Simulation summary

- BaHfAsPO8 (Cm), (100) in-plane biaxial strain of +2.4%: HSE a 8.499 angstrom, b 5.560 angstrom, lattice parameter c 8.123 angstrom, density 4.758 g cm⁻³, ⟨dNN⟩ 1.733 angstrom, shortest P nearest-neighbour distance 1.509 angstrom
- SbS2 (C2/m): HSE06+D3 average distance from the Sb site to its first coordination shell 2.427 angstrom
- ScTa3B4 (Pmm2): MACE-MPA-0 (machine-learned potential) average volume per atom 12 Å³ per atom
- Co3Ag2Cu2 (C2/m): EAM (force field) B0 130 GPa
- AgInTe2 (Amm2): GGA-PBEsol average volume per atom 33 Å³ per atom; vs experiment: AgInTe2 (I-42d): volume 33.02 Å³/atom (diffraction)
- Ni2In-type SrF2 (P63/mmc), at 3 GPa: HSE average volume per atom 14 Å³ per atom; vs experiment: SrF2 (Fm-3m) at ambient pressure: volume 15.54 Å³/atom (diffraction)
- CH3Cl (P2_1/c), at p = 4 GPa: MACE-MPA-0+D3(BJ) (machine-learned potential) average volume per atom 10 Å³ per atom
- TaTiIr10 (Pmmm), (001) in-plane biaxial strain of +2%, no out-of-plane cell relaxation: PET-OMat-S (machine-learned potential) ΔE vs. the undeformed cell 25.03 meV per atom, direction-averaged in-plane stress σip (positive for tension) 12.85 GPa
- FeMnSe3 (Cmc2_1): GGA-PBEsol DOS within ~0.2 eV of EF 0.627 states/eV per atom, spin polarization ratio near the Fermi energy -24.72 %, highest spin moment of any atom 2.128 μB
- In5GaP4Sb2 (Pm): BEEF-vdW ΔEf -0.2 eV per atom
- Cs3FeO4 (I4/mmm): SCAN+rVV10 average volume per atom 22 Å³ per atom
- CS2 (Cmce), at 4 GPa: r²SCAN+D3(BJ) average volume per atom 20 Å³ per atom